Simulation summary

| Compound | Space group | Case | Method | Atomic volume [Å³/atom] | measured |
|---|---|---|---|---|---|
| TiCr₃La₃BaO₁₂ | Pmmm | - | r2SCAN+U | 11.9 | - |
| Pt₂YSi₂ | P4/nmm | - | r2SCAN | 17.1 | - |
| HgCdC₄N₄ | P4̄3m | - | r2SCAN | 25.9 | - |
| perovskite rubidium trifluoromanganate | - | - | r2SCAN | 15.1 | - |
| CaBeB | P63/mmc | - | r2SCAN | 14.9 | - |
| CsScSiO4 | F-43m | - | r2SCAN | 20.1 | - |
| Sn₂Zn₃ON₄ | Cmc2₁ | - | r2SCAN | 13.2 | - |
| lithium hexafluoroniobate | P4₂/m | - | r2SCAN | 15.8 | - |
| La3Sn5 | Cmcm | - | PBE | 29.5 | - |
| K3CrAs2 | Ibam | - | r2SCAN | 31.6 | - |
| calcium metaborate | Ima2 | - | r2SCAN | 9.0 | CaB2O4 (Pccn): volume = 10.35 Å³/atom (diffraction) |
| CuCsSe₄ | P2₁2₁2₁ | - | r2SCAN | 30.2 | - |
| Cu₃Si₂O₇ | P3̄m1 | - | r2SCAN+D4 | 13.8 | - |
| Gd2S3-type yttrium sesquioxide | - | - | r2SCAN | 12.8 | Y2O3 (Ia-3): volume = 14.81 Å³/atom (diffraction) |
| AgTmTe₂ | I4̄2d | - | r2SCAN+rVV10 | 35.7 | - |
| Sn₄SrK₂ | C2/c | no spin | PBE | 43.1 | - |
| ordered Sr₀.₅Ca₀.₅Sb₂ | Pm | - | r2SCAN | 31.1 | - |
| tetradymite (Bi₂Te₂S) | R3̄m | - | r2SCAN+D4 | 32.2 | volume = 32.29 Å³/atom (diffraction) |
| NaKS | Pnma | - | r2SCAN+rVV10 | 24.5 | - |
| PbGeF8 | I41/amd | - | r2SCAN | 13.0 | - |
| HgC₄F₆ | P1̄ | - | r2SCAN+D4 | 14.0 | volume = 13.73 Å³/atom (110 K, diffraction) |
| MnCuSeI | P4/nmm | - | r2SCAN+rVV10 | 24.8 | - |
| Na2ZnTe2 | Ibam | - | PBE | 29.8 | - |
| Mg₃La₂Sb₄ | P3̄m1 | - | r2SCAN+rVV10 | 31.6 | - |